Simulation summary

crystal, symmetry, system, method, calculated band gap [eV], lab value
SnGe2Sb2Se6, R3m, -, optB88-vdW, 0.00, -
ordered Ga₀.₇₅Al₀.₂₅As, P4̄m2, -, r2SCAN+D3(BJ), 1.39, "Ga0.75Al0.25As (alloy, F-43m): band gap 1.81 eV (film, 300 K, direct, reflectivity)"
MnFe₂Pd₄Ni₅, Pmm2, "(001) biaxial strain, ε = +2%", PBEsol, 0.00, -
Ge4SSe3, Pm, -1% uniaxial strain along [010], PBE, 0.77, "GeS0.25Se0.75 (alloy, Pnma): band gap 1.27 eV (nanostructure, diffuse reflectance)"
YInGa₂O₆, R3, -, TASK, 3.67, -
ordered Sn₀.₅Si₀.₅C, P4̄m2, "+2.4% biaxial strain in (001), no Poisson relaxation", GW (G0W0 from PBE), 1.77, -
rock-salt BaTe, Fm-3m, "+3.6% uniaxial strain along [001], other dimensions held", GW (G0W0 from PBE), 2.55, -
diamond-cubic Ge, Fd3̄m, -, HSE06, 0.30, -
W₅Mo₂N₇, P6̄m2, "+4.5% shear, axes [0001] and [112̄0]", LDA, 0.00, -
TiSnS₄, P6̄m2, keeping the WSnS₄ lattice, HSE03, 0.25, -
Mg4SnZnO6, P2/m, -, PBEsol+D3(BJ), 1.00, -
rock-salt CdO, -, under an applied pressure of 8 GPa, PBEsol, 0.00, "CdO (Fm-3m) at ambient pressure: band gap 0.84 eV (100 K, thermoreflectance)"
CuGaS₂, P3m1, "(0001) biaxial strain, ε = +2%", r2SCAN, 0.00, "unstrained CuGaS2 (chalcopyrite, I-42d): band gap 2.5 eV (298 K)"
ordered Na₀.₅Li₀.₅Ta₀.₅Nb₀.₅O₃, R3, "(112̄0) biaxial strain, ε = +1.5%", HSE06@PBE, 5.00, -
Zn2SSe, P3m1, +3% uniaxial strain along [11-20], PBE, 1.30, -
ZrPb₃C₄, Pm, under an applied pressure of 3 GPa, rev-vdW-DF2, 0.00, -
InAlN2, Pna21, -, HSE06@PBE, 2.58, "Al0.5In0.5N (alloy, wurtzite, P63mc): optical gap 2.56 eV (film, sputtered on sapphire, degenerate n-type 10^20-10^21 cm-3, Burstein-Moss shifted)"
YNbO₄, P2₁/c, "(100) biaxial strain, ε = -1%", HSE06@PBE, 4.17, "unstrained YNbO4 (monoclinic fergusonite, C2/c): band gap 4.55 eV (powder, UV-vis diffuse reflectance)"
MgSbF₅, P2₁/c, "(010) biaxial strain, ε = -0.8%", PBE, 4.17, -
B2 ScRu, -, "(111) biaxial strain, ε = +1%", LDA, 0.00, -
ScZnAlO₄, R3m, "(0001) biaxial strain, ε = -1.2%", PBEsol, 3.19, -
ordered Ba₀.₅Sr₀.₅ZrO₃, P4/mmm, -, GW (G0W0 from PBE), 4.59, -
Bi2ScAlO6, P4/mmm, -, PBE0, 2.45, -
lonsdaleite (C), P6₃/mmc, "+1.6% biaxial strain in (0001), no Poisson relaxation", GW (G0W0 from PBE), 4.67, "unstrained C (diamond, Fd-3m): band gap 5.4 eV (298 K)"
ordered Ga₀.₅Al₀.₅Sb, P3m1, -, GLLB-SC, 0.53, -
CuAlTi₂O₆, R3, -2% uniaxial strain parallel to [11̄00], HSE06, 2.12, -
ordered YSc₀.₅In₀.₅N₂, R3m, "(0001) biaxial strain, ε = -2.4%", PBE, 0.66, -
CaMg2Sb2, P-3m1, -, PBEsol, 0.70, -
CeO₂, I4₁/amd, -, HSE06, 3.56, CeO2 (Fm-3m): band gap 3.2 eV (approximate value)
PbSnSeTe, P4/mmm, "+3% biaxial strain in (001), no Poisson relaxation", PBEsol, 0.00, -
SnGeBi4S8, C2/m, -, RPBE, 0.58, -
PbLaAlO4, I4mm, -, LDA, 2.35, -